Simulation summary

Ti3 W13(111) [Pm-3m] was studied in r2SCAN, where its surface energy equals 3.56 J/m². Ga2 Se2 Te1 [I41md] was studied in r2SCAN+rVV10, where its density equals 4.98 g/cm³, its energy above competing phases equals -10 meV/atom and its cohesive energy equals 3.38 eV/atom. Ga24 In1 Nb7 [P4/mmm] was studied in r2SCAN, where its formation energy equals -0.22 eV per atom. Within HSE06, double perovskite Ba2ScNbO6 is found to have a computed least direct gap of 4.25 eV. Within r2SCAN+rVV10, Ag3 Bi2 Rb3 [R-3m] is found to have a bulk modulus of 20 GPa. Cu1 Ga3 Sr2 [Fmmm] was studied in r2SCAN, where its density equals 5.02 g/cm³, its energy above competing phases equals 48 meV/atom, its cohesive energy equals 3.10 eV/atom and its states at Fermi level equals 0.40 per eV per atom. Bi1 Ca1 Pd6 [P4/mmm] was studied in r2SCAN, where its shear modulus equals 44 GPa and its Young's modulus equals 118 GPa. Within r2SCAN, Bi2 Ru1 Zr6(21-30) [P-62m] is found to have a surface energy of 1.36 J/m². Ge3 Pt1 Tm4(111) [Pmm2] was studied in r2SCAN, where its surface energy equals 1.07 J/m². Within r2SCAN, Ga1 Na1 Se2 [Pna21] is found to have a formation energy of -1.01 eV per atom. Within r2SCAN, Th5Al6 [Cmmm] is found to have a formation energy of -0.40 eV per atom. B2 Mo2 Ru1(021) [Pnnm] was studied in r2SCAN, where its surface energy equals 3.19 J/m². Within HSE06, as a correction to r2SCAN+rVV10, Al1 O6 Y3(110) [Cmc21] is found to have an ionisation energy by HSE06 at the most stable face of 6.11 eV and an electron affinity by HSE06 of 0.02 eV. Within HSE06, Mg3 O4 Sr1 [Pm-3m] is found to have a computed band gap of 3.75 eV. Ni6AlSi [Fm-3m] was studied in r2SCAN, where its bulk modulus equals 221 GPa. ordered Mg0.2Hg0.8Te [I-4m2] was studied in the study of doping limits (r2SCAN+rVV10, against HSE06's band edges), where its n-type doping limit below the conduction-band bottom equals -0.42 eV, its p-type doping limit above the valence-band top equals -0.12 eV and its lower doping limit equals -0.42 eV. Gd3GaO [Pnma] was studied in r2SCAN, where its magnetic moment equals 4.60 μB per atom. Ag1 Hf2(211) [I4/mcm] was studied in r2SCAN+rVV10, where its work function equals 4.18 eV. Within r2SCAN, ordered Ta0.125Nb0.875(101) [I4/mmm] is found to have a surface energy of 2.50 J/m². TlCu2TaS4 [Ama2] was studied in r2SCAN (remark: another defect is cheaper), where its energy of the cheapest swap of two unlike atoms equals 1.65 eV. FeMo17N36 [Cm] was studied in HSE06, where its computed band gap equals 0.00 eV. In the lab, Sr3TeO6 (P-1) shows a volume of 14.36 Å³/atom (296 K, diffraction). strontium orthotellurate (Sr3TeO6) [R-3] was studied in PBEsol, where its volume equals 14.9 Å³ per atom. B4 Ti3 Zn1 [P-6m2] was studied in r2SCAN, where its volume equals 10.7 Å³ per atom. Cl1 Cu1 O2 Pb1 [Cmcm] was studied in r2SCAN+rVV10, where its density equals 6.47 g/cm³, its energy above competing phases equals 34 meV/atom and its cohesive energy equals 3.91 eV/atom. Ac1 S1 [Fm-3m] was studied in r2SCAN, where its magnetic moment equals 0.00 μB per atom. Within r2SCAN, La3Pt2Cu [Pnma] is found to have a formation energy of -0.89 eV per atom. Within r2SCAN, Mo3Cr22Ni50 [P1] is found to have a largest atomic moment of 2.42 μB, a magnetisation of 0.00 T and a size of the spin polarisation at Fermi level of 0.00 %. Within r2SCAN+U, the (010) surface of orthorhombic CrVO4 [Cmcm] (on: cation) is found to have an adsorption energy of CO on a metal or metalloid ion of -0.58 eV, an adsorption energy of H2O on a metal or metalloid ion of -1.03 eV and an adsorption energy of CO on a metal or metalloid ion less that of H2O of 0.45 eV. Hg2Ru2O7 pyrochlore was studied in r2SCAN, where its shear modulus equals 83 GPa and its Young's modulus equals 216 GPa. Within HSE06, C2 Pt1 Rb2 [P-3m1] is found to have a computed least direct gap of 1.81 eV. Within r2SCAN, ordered V2Ga0.5Al0.5N(10-13) [P-6m2] is found to have a surface energy of 2.10 J/m². Co5 Ir2 [C2/m] was studied in r2SCAN, where its bulk modulus equals 226 GPa.